DFT results

We ran HSE06 hybrid DFT on CsCl-type iron monosilicide (-1% biaxial strain in the (110) plane) and found that its mean atomic volume is 9.8 A^3/atom. We ran PET-OMat-S (machine-learned potential) on Mg3CdO4 [Cmmm] (at 10 GPa) and found that its mean atomic volume is 10.1 A^3/atom. We ran PBEsol+U on BaSiN2 [I-42d] and found that its mean atomic volume is 14.2 A^3/atom. When BaSiN2 (Cmce) is measured, the volume is 15.09 Å³/atom (150 K, diffraction). When LuBrI2 [P21/m] is calculated with rev-vdW-DF2, the mean atomic volume is 36.8 A^3/atom. We ran DFT (PBEsol) on PdBr4 [#109] and found that its mean atomic volume is 25.6 A^3/atom. We ran r²SCAN+D3(BJ) on PdS2Cl6 [#2] (at 1 GPa) (remark: doubtful: it relaxed to a cell whose proportions differ from the given one's by over 8%) and found that its mean atomic volume is 23.7 A^3/atom. When NbTa2VC4 [#47] is calculated with r2SCAN meta-GGA, the mean atomic volume is 10.7 A^3/atom. We ran PET-MAD-S 1.6 (machine-learned potential) on Zn2MgSTeSe [#5] and found that its mean atomic volume is 24.6 A^3/atom. We ran HSE06 hybrid DFT on BiOsBa2O6 [#148] (-1.5% uniaxial strain along [1-100]) (remark: not the ground state; doubtful: the cells may differ in a second way, such as a distortion that only some of them made, so their differences needn't come from the stated change) and found that its mean atomic volume is 15.2 A^3/atom. When ZnCd3S2Te2 [#156] (at 4.5 GPa) is calculated with DFT (PBEsol), the mean atomic volume is 25.7 A^3/atom. When BiSb3P4S4 [#1] is calculated with r²SCAN+D3(BJ), the mean atomic volume is 26.5 A^3/atom. When AlCdNO [#26] is calculated with r2SCAN meta-GGA, the mean atomic volume is 12.7 A^3/atom.